DFT results

When tetragonal InMoCa₂N [#123] is calculated with GGA-PBEsol, the lowest zone-centre optic mode frequency (negative when imaginary) is 38.16 cm^-1.

We ran MACE-MPA-0 (machine-learned potential) on tetragonal Bi₂MgSrRb₂ [#115] (in the unit cell of Cs₂SrMgBi₂) and found that its lowest zone-centre optic mode frequency (negative when imaginary) is 41.79 cm^-1.

When monoclinic SrAs₂O₆ [#12] is calculated with r2SCAN+D3(BJ)-ATM, the lowest zone-centre optic mode frequency (negative when imaginary) is 108.9 cm^-1, the relative permittivity ε_r (electronic contribution, averaged over directions) is 3.475 and the long-wavelength index of refraction (isotropic average) is 1.864.

In the lab, NbAlO4 (C2/m) shows a thermal conductivity of 2 W/(m K) (polycrystal, 90.6% dense, 298 K, laser flash with DSC heat capacity). When monoclinic NbAlO₄ [#15] is calculated with PET-OMat-S (machine-learned potential), the lowest zone-centre optic mode frequency (negative when imaginary) is 171.1 cm^-1, the average κ_L at 300 K is 6.331 W/m-K and the Tr(κ_L)/3 at 300 K with zero isotopic mass variance is 6.333 W/m-K.

We ran HSE on monoclinic ThZnLi₂Te₄ [#10] and found that its lowest zone-centre optic mode frequency (negative when imaginary) is -60.43 cm^-1.

When CdGe2SeTe2 [P3m1] is calculated with rVV10, the lowest zone-centre optic mode frequency (negative when imaginary) is 36.35 cm^-1.

When rhombohedral Mg₂CdS₂Se [#160] (at 2 gigapascals) is calculated with r²SCAN, the lowest zone-centre optic mode frequency (negative when imaginary) is 42.48 cm^-1.

We ran WC on cubic GaMg₃N [#221] and found that its lowest zone-centre optic mode frequency (negative when imaginary) is 152.4 cm^-1.

When orthorhombic Ba₂GeSe₄ [#40] is calculated with r²SCAN, the lowest zone-centre optic mode frequency (negative when imaginary) is 31.27 cm^-1, the relative permittivity ε_r (electronic contribution, averaged over directions) is 5.256 and the long-wavelength index of refraction (isotropic average) is 2.293.

When rhombohedral HgMgO₂ [#166] is calculated with r²SCAN, the lowest zone-centre optic mode frequency (negative when imaginary) is 129.5 cm^-1, the average κ_L at 300 K is 22.68 W/m-K, the phonon thermal conductivity κ_ph in the plane normal to c at 300 K is 19.63 W/m-K, the lattice thermal conductivity κ_L along c at 300 K is 28.77 W/m-K and the Tr(κ_L)/3 at 300 K with zero isotopic mass variance is 23.22 W/m-K.

When Co2InGe2 [P-3m1] is calculated with SevenNet-l3i5 (machine-learned potential), the lowest zone-centre optic mode frequency (negative when imaginary) is 15.12 cm^-1.

When trigonal VNbN₂ [#156] is calculated with PET-MAD-S 1.6 (machine-learned potential), the lowest zone-centre optic mode frequency (negative when imaginary) is 111.4 cm^-1.

Experimentally, SiO2 (phase not stated) has an electronic permittivity of 2.3 (from n squared). Experimentally, SiO2 (quartz) has a refractive index of 1.544 (at 589 nm, uniaxial crystal). When monoclinic SiO₂ [#14] is calculated with GGA-PBEsol, the lowest zone-centre optic mode frequency (negative when imaginary) is 16.35 cm^-1, the relative permittivity ε_r (electronic contribution, averaged over directions) is 2.275 and the long-wavelength index of refraction (isotropic average) is 1.508.

When TiNiGe [Pnma] (+1.5% biaxial strain in the (001) plane) is calculated with GGA-PBEsol, the lowest zone-centre optic mode frequency (negative when imaginary) is 106.8 cm^-1.

When trigonal Zn₂MgS₂Te [#156] is calculated with GGA-PBEsol, the lowest zone-centre optic mode frequency (negative when imaginary) is 45.02 cm^-1.

We ran MACE-MPA-0 (machine-learned potential) on orthorhombic AgTiB [#63] (+2.4% biaxial (100) strain at constant perpendicular cell length) and found that its lowest zone-centre optic mode frequency (negative when imaginary) is 94.62 cm^-1.